DFT results

GGA-PBEsol predicts that orthorhombic NiCu₃ (Cmmm, no. 65) has a volume per atom of 11 Å³ per atom.
CHGNet 0.3.0+D3(BJ) (machine-learned potential) predicts that trigonal ZnS (P3m1, no. 156) (remark: without LO-TO splitting) has a highest phonon wavenumber at q = 0 (without LO–TO splitting) of 316 cm^-1. As measured, ZnS (F-43m) has a highest zone-centre phonon of 277.5 cm⁻¹ (16 K, Raman scattering).
GAM predicts that tetragonal CuSbN₂ (I4̄2d, no. 122) has a C44 of 68.38 GPa, a Poisson's ratio (Voigt–Reuss–Hill average) of 0.298, a longitudinal wave speed cL in a polycrystal of 5.160 km/s, a vt (polycrystal) of 2.766 km/s and an elastic Debye temperature θD of 380.7 K.
r2SCAN meta-GGA gives hexagonal CsY₂TlSe₄ (P6̄m2, no. 187) (+1% uniaxial strain along [0001], other dimensions held) a calculated E_gap of 2.0 eV.